FeMg4Rh5 (No. 123), Pt substituting for Rh (Pt_Rh) (site 2 of 3), 5% Pt substitution | GGA-PBEsol | cell parameter a: 3.055 Å | c lattice constant: 15.34 Å | avg. dopant–NN distance (14 neighbors): 2.817 Å | atomic volume change ΔΩ/Ω_0: 0.270 %
y-O7Si2Y2, Ta substituting for Y (Ta_Y), 1 out of 8 | optB88-vdW | net spin magnetisation per cell: 2 Bohr magnetons | largest local magnetic moment (spin contribution): 1.587 Bohr magnetons
NiPd2Te4 (No. 12) | BLYP | mean density of states in a window of roughly ±0.2 eV centred on E_F: 0.542 states/eV per atom
AgAu12In3 (No. 38) | r²SCAN | cell parameter a: 5.768 Å | b lattice parameter: 9.696 Å | c lattice constant: 10.38 Å
AlBa2Pd6Sb (No. 166), (11-20) surface, film thickness 13.7 Å | vdW-DF3-opt2 | theoretical electronic band gap: 0.0 eV
VZn7 (No. 225), Hg substituting for Zn (Hg_Zn) (next to 12 Zn), 1 out of 28 | DFT-LDA | mean density of states in a window of roughly ±0.4 eV centred on E_F: 0.498 states/eV per atom | net spin magnetisation per cell: 0.000 Bohr magnetons | largest local magnetic moment (spin contribution): 0.000 Bohr magnetons
Na2MnSnSe4 (P-4), neutral Cu interstitial, 32-atom cell, from the pure elements | GGA-PBEsol | formation energy E_f: 0.7 eV
As4Ca5P4 (No. 12), neutral Ca vacancy (V_Ca) (site 2 of 3), 26-site supercell, all Δμ = 0 relative to the elemental phases | LAK (remark: doubtful: it includes the strain energy of another functional's geometry) | formation energy E_f: 4.6 eV
zinc-blende CdSe (No. 216), In substituting for Cd (In_Cd), 1 out of 16 | MS2 (remark: doubtful: the moment doesn't fit the electron count, so bands are partly filled on this k-mesh) | theoretical maximum bandgap in the neighbourhood of the Fermi energy: 0.781 eV | theoretical E_gap (HOMO-LUMO): 0.000 eV; vs experimental value: undoped CdSe (sphalerite, F-43m): band gap 1.7 eV (300 K, direct)
Cs3FH2 (No. 164) | MGGAC | theoretical maximum bandgap in the neighbourhood of the Fermi energy: 3.697 eV | theoretical E_gap (HOMO-LUMO): 3.697 eV
Hf3Zn3N (Fd-3m), Pb substituting for Hf, 1 in 12 | vdW-DF2 (remark: doubtful: it includes the strain energy of another functional's geometry) | energy of substitution: 3.1 eV
CoO6PbRu (No. 149) | r²SCAN | cell parameter a: 5.038 Å | c lattice constant: 4.914 Å
ZrRhAs (F-43m) | r²SCAN | ΔE_f: -1.2 eV/atom
Co4Ge4NbZr2 (No. 44) | SG4 | theoretical electronic band gap: 0.0 eV
Ca2Al2O5 (Ima2), Hg substituting for Al (4-fold site), 1 in 8 | r2SCAN+rVV10 (remark: doubtful: the moment doesn't fit the electron count, so bands are partly filled on this k-mesh) | theoretical maximum bandgap in the neighbourhood of the Fermi energy: 3.484 eV | theoretical E_gap (HOMO-LUMO): 0.000 eV
O3SrZr (No. 62), Se substituting for O (Se_O) (site 2 of 2), 1 out of 24 | HSE | cell parameter a: 5.935 Å | b lattice parameter: 8.177 Å | c lattice constant: 5.895 Å | avg. dopant–NN distance (2 neighbors): 2.501 Å | atomic volume change ΔΩ/Ω_0: 3.682 %
Sb4SeTe5 (R3m), As substituting for Se, 1 in 4 | DFT-LDA | theoretical E_gap (HOMO-LUMO): 0.000 eV
GaAl4P2As3 (I-4m2) | HSE | theoretical minimum vertical band gap: 2.245 eV
AsCsZn (No. 12) | PET-OMat-S (machine-learned potential) | G_VRH: 7.63 GPa | modulus of elasticity (Hill average): 19.72 GPa | Poisson's ratio ν_H in the Hill approximation: 0.292 | longitudinal sound speed in the polycrystalline material: 2.430 km/s | polycrystalline transverse sound velocity: 1.317 km/s | Debye temperature from elastic constants: 134.6 K
LaY3O6 (R3), neutral Y vacancy (site 3 of 3), 70-atom cell | r²SCAN | net spin magnetisation per cell: 3 Bohr magnetons | largest local magnetic moment (spin contribution): 0.623 Bohr magnetons
CuK2O2, (110) surface slab, around 11 Å in thickness, indices relative to the ordered structure's axes, outermost Cu exchanged for Hg | DFT-LDA | magnetic moment: 0.1 μB per atom
Ni3In (P63/mmc), Rh substituting for In, 1 in 6 | GGA-PBEsol (remark: doubtful) | net spin magnetisation per cell: 3.243 Bohr magnetons
ZrAuAl2, (001) film, about 13 Å thick (on the ordered crystal's own axes) | r²SCAN | work function Φ: 4.3 eV
CuFSSr (No. 129), (100) surface, film thickness 13.6 Å | GGA-PBEsol | specific surface energy: 0.7 J/m^2
CuGa5Pd6 (No. 10) | r²SCAN | cell parameter a: 4.120 Å | b lattice parameter: 6.674 Å | c lattice constant: 6.561 Å | density: 10.17 g/cm^3 | average nearest-neighbor distance: 2.596 Å | conventional unit cell angle β: 108.0 degrees
Zr2InN (P63/mmc), P substituting for N, 25% P | HSE | mean density of states in a window of roughly ±0.4 eV centred on E_F: 0.345 states/eV per atom
GePd2 (No. 139), (101) surface, film thickness 13.3 Å | MGGAC | work function Φ: 4.6 eV
AuMg4Pd5 (No. 123), (110) surface, film thickness 4.5 Å | HSE03 | work function Φ: 4.2 eV
As2CuMg2O8 (No. 2) | r²SCAN | cell parameter a: 5.060 Å | b lattice parameter: 5.334 Å | c lattice constant: 6.621 Å
Cr3GaSe8Zn2 (No. 166), neutral Ga on the Cr site (Ga_Cr), 28-site supercell, all Δμ = 0 relative to the elemental phases | r2SCAN+rVV10 (remark: not the ground state) | formation energy E_f: 0.8 eV
zircon O4ScV, Pd substituting for vanadium (Pd_V), 1 out of 8 | mTASK | theoretical maximum bandgap in the neighbourhood of the Fermi energy: 1.073 eV | theoretical E_gap (HOMO-LUMO): 0.951 eV; vs experimental value: undoped O4ScV (I41/amd): optical gap 3.49 eV (77 K, lowest band of the luminescence excitation spectrum)
WMo2S5Te (Cm), sheet, 2 layers | r2SCAN+D3(BJ) (remark: doubtful) | IP: 4.5 eV